[r2SCAN] omega-Nb (P6/mmm): minimum optical phonon frequency ω_min at the Γ point (imaginary modes negative) = -165.2 1/cm
[r2SCAN+rVV10] intermetallic ZrAg5 (F-43m): DOS within ~0.2 eV of E_F = 0.594 states/eV per atom
[RPBE] Cs2LiMoF6 (Fm-3m): maximum site-projected spin moment = 3.012 μ_B
[PBEsol] Zr4Al2CN (P-3m1), -3% uniaxial strain along [11-20]: average lateral strain = 0.710 %
[MACE-MPA-0 (machine-learned potential)] LuGa2AlO6 (Cm): minimum optical phonon frequency ω_min at the Γ point (imaginary modes negative) = 71.56 1/cm
[PBEsol] RuCoPd2Si8 (ruthenium cobalt palladium silicide) (P4mm), -1.5% isotropic strain within the (001) plane: average volume per atom = 14.5 Å³/atom
[PBEsol] ZrTiO4 (zirconium titanium oxide) (Cm), [010] axis strained uniaxially by +0.8%: computed E_g (direct) = 3.223 eV; vs experiment: unstrained ZrTiO4 (alloy, Pbcn): band gap = 3.65 eV (diffuse reflectance at room temperature)
[PET-OMat-S (machine-learned potential)] FePtPdNi (P2/m), +3% uniaxial strain along [100]: elastic strain energy = 9.764 meV per atom, axial stress under uniaxial loading (tensile positive) = 7.918 GPa
[PBEsol] W3MoSi8 (P2/m), +1.5% biaxial strain in the (010) plane: DOS within ~0.4 eV of E_F = 0.145 states/eV per atom, elastic strain energy = 10.38 meV per atom, mean biaxial stress (tension positive) = 8.041 GPa
[HSE06@PBE] InAl5N6 (indium aluminum nitride) (Cm): computed E_g (direct) = 3.924 eV
[PET-OMat-S (machine-learned potential)] TaNbP8 (tantalum niobium phosphide) (P4/mmm): Hill shear modulus = 60.68 GPa, isotropic Young's modulus in the Voigt–Reuss–Hill (VRH) scheme = 153.2 GPa, Poisson's ratio from the Hill-averaged bulk and shear moduli = 0.262, longitudinal sound velocity v_l (polycrystalline) = 6.080 km s⁻¹, polycrystalline shear wave velocity = 3.451 km s⁻¹, Debye temperature derived from elastic moduli = 444.3 K
[PBEsol] hexagonal ReB2: DOS within ~0.2 eV of E_F = 0.211 states/eV per atom